| Crystal | Space group | Case | expt. | Theory | Result |
|---|---|---|---|---|---|
| ordered Sc₀.₅In₀.₅N | R3̄m | - | - | PBEsol | electron band mass 0.71 m₀ |
| Sc3AlN4 | R-3m | - | - | mBJ | theoretical band-gap energy 1.20 eV |
| B2 caesium iodide | - | - | bulk modulus = 12.9 GPa (cesium chloride, single crystal, from stiffness constants) | PBEsol | bulk modulus 13 GPa |
| AgRuTa₂ | I4/mmm | - | - | PET-OMAD-S (machine-learned potential) | atomic volume 16.0 Å^3/atom |
| orthorhombic osmium diboride | - | - | - | r2SCAN | DOS within ~0.2 eV of EF 0.184 states/eV per atom; direction-averaged Drude plasma frequency 4.623 eV; mean ρ0 × λ over crystal directions 15.65 10⁻¹⁶ Ω m² |
| thallium gallium selenide | I4/mcm | - | volume = 26.01 Å³/atom (diffraction) | PBEsol | atomic volume 25.3 Å^3/atom |
| ordered Cs₀.₂₅K₀.₇₅H | Pm3̄m | - | - | PBEsol | ρ_calc 2.123 g cm⁻³; mean nearest-neighbor separation 2.919 Å; a-axis length 5.837 Å; average distance from K to its 6 nearest neighbors 2.919 Å; average distance from Cs to its 6 nearest neighbors 2.919 Å |
| ordered Mg₀.₅Zn₀.₅O | P4/mmm | +2.4% biaxial strain parallel to (001) | - | PBEsol | atomic volume 9.8 Å^3/atom |